OFR2 predicts that Y3TaO7 [C2221] has a volume per atom of 13.1 Å³ per atom. Measurements on it find a volume of 13.17 Å³/atom (diffraction).

r2SCAN gives Zn3SSeTe [Imm2] a volume per atom of 23.4 Å³ per atom.

PET-OMat-S (machine-learned potential) predicts that PdPtBi2 [P-3m1] has a volume per atom of 23.4 Å³ per atom.

rVV10 predicts that Nb₃S₄ [P-3m1] has a volume per atom of 17.6 Å³ per atom.

r2SCAN gives FeRbO₆I [P312] a volume per atom of 15.5 Å³ per atom.

r2SCAN predicts that PtPdZrSi₂ [I-4m2] has a volume per atom of 16.0 Å³ per atom.

HSE06 predicts that AlInAsSb [R3m] has a volume per atom of 28.8 Å³ per atom.

r2SCAN predicts that B2 RuTi has a volume per atom of 14.5 Å³ per atom. When RuTi (Pm-3m) is measured, the volume is 14.42 Å³/atom (diffraction).

LDA gives Ga₂HgSe₂ [C2/m] a volume per atom of 25.0 Å³ per atom.

MACE-MPA-0 (machine-learned potential) gives Al₄Co₃FeMn₄ [I4mm] a volume per atom of 11.7 Å³ per atom.

r2SCAN gives FeCoPd2P2 [P-4m2] a volume per atom of 12.5 Å³ per atom.

PBEsol gives Al₄CN₂S [I-42m] a volume per atom of 12.6 Å³ per atom.

r2SCAN gives Al₅Ti₄ [I4/mmm] a volume per atom of 16.0 Å³ per atom.

MACE-MPA-0 (machine-learned potential) predicts that Ru₅Ti₄Ge [P4/mmm] has a volume per atom of 14.4 Å³ per atom.

PET-OMat-S (machine-learned potential) predicts that Ba3PtPd4Au4 [P2] has a volume per atom of 22.2 Å³ per atom.

r2SCAN predicts that Ag6Cu3AlIn2 [C2/m] has a volume per atom of 16.3 Å³ per atom.

r2SCAN gives Cs₂I₃Br [Cm] a volume per atom of 55.3 Å³ per atom.

r2SCAN predicts that PdAg₃Pt₈Ge₄ [Cm] has a volume per atom of 15.9 Å³ per atom.

r2SCAN gives ZnPdIrCa₂ [Imm2] a volume per atom of 20.7 Å³ per atom.

r2SCAN gives Ba2SnSiGe2 [Pc] a volume per atom of 29.4 Å³ per atom.

r2SCAN predicts that GaMo₄GeC₂ [P-6m2] has a volume per atom of 13.3 Å³ per atom.

r2SCAN gives AlV₃N [Cmcm] a volume per atom of 11.9 Å³ per atom.

r2SCAN gives Ga6P2As3Sb [Cm] a volume per atom of 22.8 Å³ per atom.

LDA predicts that Te₄As₃PS₂ [Cm] has a volume per atom of 23.6 Å³ per atom.